Computed values

| formula | method | volume [Å³/atom] | expt. |
|---|---|---|---|
| beta-Sb2Te3 | r2SCAN+rVV10 | 31.8 | Sb2Te3 (R-3m): volume 31.97 Å³/atom (302 K, diffraction) |